| Formula | Symmetry | Functional | Remark | net magnetization [μB/atom] | experiment |
|---|---|---|---|---|---|
| ruthenium niobium oxide RuNb2O6 | P2_12_12_1, No. 19 | DFT (r2SCAN) | - | 0.00 | - |
| zinc cobalt aluminum sulfide Zn2Co3AlS8 | P-43m, No. 215 | DFT (r2SCAN) | - | 0.00 | - |
| InSn3Sb | R3m | r2SCAN+rVV10 | - | 0.00 | - |
| Ni2Hf2GeTe5 | R-3m, No. 166 | r2SCAN+rVV10 | the magnetic order is undecided | 0.01 | - |
| CuPI5 | P1, No. 1 | r2SCAN+rVV10 | - | 0.00 | - |
| Re3Co | Pm-3n | DFT (PBEsol) | - | 0.00 | - |
| TeO3 (tellurium trioxide) | Fddd, No. 70 | DFT (r2SCAN) | - | 0.00 | - |
| copper manganese hafnium sulfide Cu2MnHfS4 | Cc, No. 9 | r2SCAN+rVV10 | - | 0.00 | - |
| Mg3BN3 | P63/mmc | DFT (r2SCAN) | - | 0.00 | - |
| ordered W0.5Mo0.5N2 | F-43m, No. 216 | DFT (r2SCAN) | - | 0.00 | - |
| Hf-V-Zn compound HfVZn2 | Fm-3m, No. 225 | DFT (r2SCAN) | - | 0.00 | - |
| CuFeO2 | R-3 | r2SCAN+U | - | 0.00 | CuFeO2 (delafossite, rhombohedral, R-3m): saturation moment per atom 1.25 μB (powder, in a saturating field, 8 K, pulsed-field magnetization) |
| titanium manganese iron nitride Ti3Mn2FeN | F-43m, No. 216 | DFT (r2SCAN) | the magnetic order is undecided | 0.00 | - |
| Zr2Co2NiCuAl2 | R3m, No. 160 | DFT (PBEsol) | the magnetic order is undecided | 0.08 | - |
| tin carbide Sn5C | Pmma, No. 51 | DFT (r2SCAN) | - | 0.00 | - |
| lutetium oxide Lu3O4 | P-1, No. 2 | r2SCAN+rVV10 | - | 0.00 | - |